DFT-LDA gives cubic AlSb ((001)-plane biaxial strain: +1.5%) (remark: without LO-TO splitting) a maximum zone-center phonon frequency (no LO-TO splitting) of 312 cm^-1. Experimentally, unstrained AlSb (F-43m) has a highest zone-centre phonon of 319 cm⁻¹ (infrared reststrahlen reflectivity). SevenNet-0 (machine-learned potential) predicts that tetragonal NiSe (space group #129) (remark: doubtful: it includes the strain energy of another functional's geometry) has a ΔHf of -0.23 eV atom⁻¹. Experimentally, NiSe (phase not stated) has a formation enthalpy of -14.7 kcal/mol (precipitated). DFT (PBE) gives tetragonal KBi2TaO6 (space group #99) an electron effective mass of 0.43 m0. SevenNet-l3i5 (machine-learned potential) gives orthorhombic ZnSnPAs (space group #24) ([001] axis strained by +1.5%, remaining dimensions unchanged) a strain-induced change in total energy of 1.423 meV atom⁻¹ and a σ (uniaxial, tension positive) of 1.228 GPa. optB88-vdW gives trigonal Pt3S2Se4 (space group #164) (-1.5% uniaxial strain parallel to [11-20]) (remark: doubtful) a density of states N(E) averaged over approximately EF ± 0.2 eV of 0.157 states/eV per atom. DFT (PBEsol) gives trigonal Gd2O2Se (space group #164) (remark: without LO-TO splitting) a maximum zone-center phonon frequency (no LO-TO splitting) of 429 cm^-1. revPBE predicts that trigonal Ga3PAsSb (space group #156) has a volume of 25.3 Å3/atom. EAM (force field) gives orthorhombic Fe3CoPd4Ni4 (space group #25) a G_VRH of 49.82 GPa, an E_Hill of 135.1 GPa, a Poisson's ratio from the Hill-averaged bulk and shear moduli of 0.356, a speed of sound (longitudinal, polycrystalline) of 4.787 km/s, a polycrystalline shear wave velocity of 2.264 km/s and a Debye temperature derived from elastic moduli of 325.7 K. PET-OMat-S (machine-learned potential) predicts that tetragonal Fe2Co5 (space group #139) ((001)-plane biaxial strain: -1.5%) has a volume of 11.0 Å3/atom. DFT (PBE) gives a 2D slab of WSSe a lowest optical phonon frequency at Γ (imaginary shown as negative) of 198.0 cm^-1. PBE+D3(BJ) gives a sheet of TlGaSSe (remark: doubtful) an EA of 4.69 eV. DFT (PBE) predicts that SrPbSnTiO6 (space group I-4) (+0.75% biaxial strain in the (100) plane) has a directional harmonic mean hole mass ⟨1/mh*⟩⁻¹ of 1.181 m0. DFT-LDA gives tetragonal MoAg (space group #123) a volume of 15.4 Å3/atom. r2SCAN meta-GGA gives cubic RbSnBr3 (space group #221) (at 2 GPa) (remark: doubtful: so small a gap may close between the k-points) a calculated E_gap of 0.05 eV. DFT (PBE) gives ZrTi2N3 (space group P-3m1) (P-3m1 order with 17% unlike pairs) (remark: doubtful: it includes the strain energy of another functional's geometry) an energy relative to the P-3m1 ordering with 33% unlike pairs of 1.265 meV atom⁻¹. DFT (PBEsol) gives rhombohedral LiAgCl2 (space group #166) a volume of 18.4 Å3/atom. DFT (PBEsol) predicts that a 2D slab of Hg3Ga3Se2STe3 (fixed In3Ga3Se2STe3 cell) has a density of states N(E) averaged over approximately EF ± 0.2 eV of 0.771 states/eV per atom. DFT (PBEsol) gives orthorhombic Ba2ZrTiO6 (space group #38) ((001) in-plane biaxial strain of +3%, no out-of-plane cell relaxation) a directional harmonic mean hole mass ⟨1/mh*⟩⁻¹ of 1.287 m0, a strain-induced change in total energy of 25.19 meV atom⁻¹ and an average in-plane stress (tensile positive) of 9.265 GPa. MACE-MPA-0 (machine-learned potential) gives orthorhombic HfTiN (space group #65) (+2.4% uniaxial strain parallel to [010]) a strain-induced change in total energy of 6.282 meV atom⁻¹ and a σ (uniaxial, tension positive) of 5.918 GPa. DFT (PBE) predicts that monoclinic SnPS3 (space group #14) ((001)-plane biaxial strain: +1.5%) has a volume of 24.6 Å3/atom. As measured, unstrained SnPS3 (P21/c) has a volume of 22.66 Å³/atom (diffraction). GLLB-SC predicts that rhombohedral Rb2SBr3I3 (space group #160) (shear strain of +4.5% between the [0001] and [1-100] directions) (remark: doubtful) has a directional harmonic mean hole mass ⟨1/mh*⟩⁻¹ of 0.897 m0. r2SCAN meta-GGA predicts that monoclinic ZnCdSSe (space group #6) (+1% uniaxial strain parallel to [010]) has a cell length a of 7.070 angstrom, a unit-cell parameter b of 4.093 angstrom, a unit-cell parameter c of 7.078 angstrom, a volumetric mass density of 4.985 g cm⁻³, an average distance from each atom to its closest neighbor of 2.434 angstrom and a minimum distance from Cd to its nearest neighbors of 2.534 angstrom. GLLB-SC gives hawleyite (CdS) ((110)-plane biaxial strain: +1.5%) an electron effective mass of 0.17 m0. In the lab, unstrained CdS (phase not stated) shows an electron mass of 0.21 m_e (weighted average over directions). r2SCAN meta-GGA predicts that monoclinic FeZn3Ge2O8 (space group #14) has a largest single-site spin moment (m_max) of 3.660 μB. HSE06@PBE predicts that monoclinic Sn3Ge3N8 (space group #6) has a calculated Eg^dir of 2.050 eV. SevenNet-l3i5+D3(BJ) (machine-learned potential) predicts that monoclinic MgZn2O3 (space group #8) (Cm chemical order, 39% hetero-pairs) has a volume of 12.1 Å3/atom. DFT (PBE) gives orthorhombic SnSi4 (space group #74) a volume of 23.1 Å3/atom. DFT (PBEsol) predicts that AgCuNiSn (space group R3m) (at 10 GPa) has a volume of 13.9 Å3/atom. PET-OMat-S (machine-learned potential) gives tetragonal TaTe4 (space group #124) a G_VRH of 11.45 GPa, an E_Hill of 30.55 GPa, a second-order elastic constant C11 of 40.11 GPa, a second-order elastic constant C12 of 32.42 GPa, a second-order elastic constant C13 of 6.77 GPa and a second-order elastic constant C33 of 111.7 GPa. GFN1-xTB (tight binding) gives monoclinic SnSi5Ge6 (space group #5) ((010)-plane biaxial strain: +1%) a lowest optical phonon frequency at Γ (imaginary shown as negative) of 57.88 cm^-1. DFT (PBEsol) gives orthorhombic Hg2TeS (space group #69) a density of states N(E) averaged over approximately EF ± 0.2 eV of 0.462 states/eV per atom. DFT (PBEsol) predicts that orthorhombic Li2CoCl4 (space group #65) (+1.6% uniaxial strain parallel to [100]) (remark: doubtful) has a unit-cell parameter b of 9.989 angstrom, a unit-cell parameter c of 3.556 angstrom, a minimum distance from Li to its nearest neighbors of 2.505 angstrom and a longest center-to-vertex distance in the Li coordination polyhedron of 2.544 angstrom. Experiment gives Li2CoCl4 (low temperature orthorhombic, Cmmm) a = 7.139, b = 10.19, c = 3.594 Å (3.5 K, neutron powder diffraction, on the paper's own axes).